We ran r2SCAN+rVV10 on the (001) surface of SrNiAs2 in Cmcm (no spin) and found that its E_surf is 0.84 J/m^2. When Cu₂MgIn₂S₅ in No. 8 is calculated with r2SCAN+rVV10, the volumetric mass density is 4.23 g/cm3, the energy relative to competing phases is 29 meV per atom and the E_coh is 3.88 eV/atom. When HgWN₂ in No. 194 is calculated with Boltzmann equation in r2SCAN, the relative coherence contribution to the lattice thermal conductivity at 300 K (BTE, r2SCAN) is 0.19 % and the mean ratio of phonon line width to phonon frequency at 300 K (DFT-BTE, r2SCAN) is 0.45 %. When Tl₂Hg₃Te₄ in No. 15 is calculated with AMSET without the carriers' screening of phonons (r2SCAN's bands fitted to HSE06's, with spin-orbit coupling), the Fröhlich scattering fraction for electrons in the impurity-free crystal at 600 K is 94 %, the best-to-worst-axis S²σ ratio at 600 K from AMSET, at the electron concentration that maximizes the best-axis S²σ is 2.5, the peak n-type thermoelectric power factor S²σ at 600 K along the most favorable axis, from AMSET is 19.9 μW/(cm K²), the AMSET n-type conductivity at 600 K for n = 10¹⁹ cm⁻³ is 35 S/cm and the electron mobility at n = 10¹⁹ cm⁻³ and 600 K (AMSET) is 22 cm² V⁻¹ s⁻¹. When PbZn₂SiN₄ in No. 31 is calculated with r²SCAN, the formation energy is -0.28 eV/atom. We ran r2SCAN+rVV10 on Li₂HgBi in No. 216 and found that its ħω_p,a is 4.66 eV, its plasma frequency along the b axis is 4.66 eV, its c-axis plasma energy ħω_p is 4.66 eV and its maximum directional plasma frequency ωp,max is 4.66 eV. We ran r2SCAN+rVV10 on ScNbNi₂Sn₂ in No. 122 (temperature: 300, grain: 20) and found that its r2SCAN-BTE phonon thermal conductivity at 300 K, maximised over all directions is 13.38 W/m-K, its isotope-pure κph at T = 300 K, averaged over directions (BTE, r2SCAN) is 13.52 W/m-K, its relative weight of four-phonon processes in the scattering of heat-conducting phonons at 300 K (r2SCAN Boltzmann transport) is 2.0 %, its mean free path above which phonons carry half of the heat at 300 K (Boltzmann transport, r²SCAN) is 72.2 nm, its BTE-calculated LTC along the a axis at 300 K using r2SCAN is 13.38 W/m-K and its phonon thermal conductivity along b at 300 K from r²SCAN Boltzmann transport calculations is 13.38 W/m-K. We ran r²SCAN on paraelectric lead bismuth niobate and found that its magnetization M is 0.00 μ_B/atom. When lakargiite (calcium zirconium oxide) is calculated with r2SCAN+rVV10, the bulk modulus B0 is 167 GPa. Experimentally, CaZrO3 (Pnma) has a bulk modulus of 154 GPa (high-pressure diffraction). When Cd₄Ge₂O₇(O₃) in No. 44 is calculated with HSE06, the calculated electronic band gap is 2.48 eV. When GaAl4Sb5 in Imm2 is calculated with r²SCAN, the r2SCAN electron-phonon coupling constant λ at a doping of 0.05 holes per atom is 0.249, the r2SCAN logarithmically averaged phonon energy ħω_log at a doping of 0.05 holes per atom is 15.8 meV, the superconducting critical temperature Tc at a hole doping of 0.05 per atom (anisotropic theory, r2SCAN) is 0.0 K and the r2SCAN superconducting transition temperature at a doping of 0.05 holes per atom is 0.0 K. When LiHf₃N₄ in No. 139 is calculated with r2SCAN, from the Fermi surface, the mean plasma energy ħω_p is 5.01 eV.